Computed values

[DFT (PBEsol)] trigonal ordered Cd0.5Zn0.5S0.5Se0.5 [P3m1]: directionally averaged hole effective mass (harmonic mean) = 0.294 m0
[DFT (PBEsol)] orthorhombic ordered Ga0.75Al0.25P [Amm2] (remark: doubtful): electron effective mass = 0.41 m0
[DFT (PBEsol)] rhombohedral SrEuAsI [R3m]: magnetization M = 1.7 Bohr magnetons per atom
[DFT (PBE)] cubic AlMn6Si [Pm-3], in the Mo6AlSi lattice: spin polarisation of the electronic states near the Fermi level = -27.63 %, maximum site-projected spin moment = 3.200 Bohr magnetons
[PBE+U] cubic IrEuAs [P213]: cell length a = 6.550 Å
[DFT (r2SCAN)] NbN [P63mc]: average DOS within approximately ±0.2 eV of the Fermi level = 0.265 states/eV per atom, average band velocity magnitude at E_F = 3.305 10⁵ m/s
[DFT (LDA)] rhombohedral ordered In2Si0.5Ge1.5O7 [R-3m], uniaxial strain ε = -3% along [1-100]: electron effective mass = 0.19 m0
[PET-OMat-S (machine-learned potential)] orthorhombic Ir2B3C [Pmn21] (remark: without LO-TO splitting): ω_max(Γ) = 1019 cm^-1
[DFT (PBEsol)] InGaP2 [P3m1]: electron effective mass = 0.08 m0 [experimental value: InGaP2 (alloy, F-43m): electron mass = 0.092 m_e (film, optically detected cyclotron resonance)]
[WC] rhombohedral Co3PtSi4 [R3]: average DOS within approximately ±0.2 eV of the Fermi level = 0.437 states/eV per atom
[DFT (PBE)] HgZnSeTe [R3m], on the lattice of CdZnSeTe: minimum optical phonon frequency ω_min at the Γ point (imaginary modes negative) = 21.63 cm^-1
[MACE-MPA-0 (machine-learned potential)] orthorhombic lithium manganese orthosilicate [Fmm2], (100) plane strained biaxially by +1%: ΔE vs. the undeformed cell = 0.895 meV atom⁻¹, average in-plane stress (tensile positive) = 1.323 GPa
[HSE06@PBE] In3GaP4 [Amm2], +2.25% shear strain between [100] and [010]: calculated E_g (direct) = 1.298 eV [experimental value: In0.75Ga0.25P (P63mc): band gap = 1.6 eV (nanostructure, 10 K, photoluminescence assigned to band-to-band emission)]
[GW (G0W0 from PBE)] galena (lead sulphide), shear strain of +1.2% between the [001] and [110] directions: calculated E_g = 0.7 eV [experimental value: unstrained PbS (Fm-3m): band gap = 0.41 eV (direct)]
[DFT (PBE)] tetragonal Zr2PbSnO6 [P4/mmm]: shear modulus (VRH average) = 74.32 GPa, Young's modulus E in the Hill approximation = 192.5 GPa, elastic tensor component C11 = 295.2 GPa, elastic tensor component C12 = 87.76 GPa, elastic tensor component C13 = 87.28 GPa
[DFT (LDA)] Ti2Sn2WSe10, sheet: average DOS within approximately ±0.2 eV of the Fermi level = 0.417 states/eV per atom
[PBE0@PBE] indium(II) selenide, 2D sheet, uniaxial strain of +2.4% in the sheet plane, transverse to the shortest primitive vector, no Poisson relaxation: calculated E_g (direct) = 2.600 eV
[r2SCAN+D3(BJ)] monoclinic SnTiSe4 [P2/m]: distance from tin to the closest atom in its first coordination shell = 2.678 Å, distance from Sn to its farthest first-shell neighbor = 2.734 Å
[optB88-vdW] trigonal ReMo2WS8 [P3m1], +2% biaxial strain parallel to (0001), zero out-of-plane strain: maximum site-projected spin moment = 0.410 Bohr magnetons
[AM05] TaNbMo2C2 [P3m1], P3m1 order with 20% unlike pairs (remark: doubtful: it includes the strain energy of another functional's geometry): E_rel (reference: P3m1 ordering, 40% unlike pairs) = 18.64 meV atom⁻¹
[MACE-MPA-0+D3(BJ) (machine-learned potential)] Lu2InGaO6 [P-3m1] (remark: without LO-TO splitting): ω_max(Γ) = 643 cm^-1
[DFT (PBEsol)] RhO2, sheet, -2% biaxial strain in its plane: average nearest-neighbor distance = 1.969 Å, thickness between the outermost atoms = 1.908 Å, distance from oxygen to the closest atom in its first coordination shell = 1.969 Å, distance from O to its farthest first-shell neighbor = 1.969 Å
[PET-OMAD-S (machine-learned potential)] monoclinic Li6SiMoO8 [Pm], (001) plane strained biaxially by +1.5%: atomic volume = 11 A^3/atom
[DFT (PBEsol)] cubic Pd7Ti4Ge6 [Im-3m]: atomic volume = 15 A^3/atom
[DFT (r2SCAN)] orthorhombic Co5IrMoTa [Amm2], +3% biaxial strain parallel to (001), zero out-of-plane strain (remark: doubtful): calculated E_g = 0.0 eV
[DFT (LDA)] indium(II) sulfide, 2D sheet, uniaxial ΔL/L_0 = +0.8% along the in-plane direction orthogonal to a shortest lattice vector: electron effective mass = 0.22 m0
[DFT (PBEsol)] Zr3PtSi4 [Pm]: atomic volume = 17 A^3/atom
[PET-MAD-S 1.6+D3(BJ) (machine-learned potential)] monoclinic ordered Sb2Se0.5Te2.5 [Cm]: minimum optical phonon frequency ω_min at the Γ point (imaginary modes negative) = 26.92 cm^-1
[DFT (PBEsol)] RbAu4In2 [I4/mcm], +1.6% uniaxial strain along [001], other dimensions held (remark: doubtful): ΔE vs. the undeformed cell = 3.118 meV atom⁻¹
[DFT (PBE)] rhombohedral ordered W0.75Mo0.25O3 [R-3], (11-20) plane strained biaxially by +1%: length of lattice vector c = 6.701 Å, density = 6.124 g cm⁻³, average nearest-neighbor distance = 1.920 Å, distance from oxygen to the closest atom in its first coordination shell = 1.912 Å, distance from O to its farthest first-shell neighbor = 1.935 Å, strain along the (11-20) plane normal = -0.732 %
[DFT (PBE)] hexagonal SrNaP [P-62m], +1% biaxial strain parallel to (0001), zero out-of-plane strain: minimum optical phonon frequency ω_min at the Γ point (imaginary modes negative) = 83.29 cm^-1
[PBE+D3(BJ)] B3PAsSb [Cm]: directionally averaged hole effective mass (harmonic mean) = 0.257 m0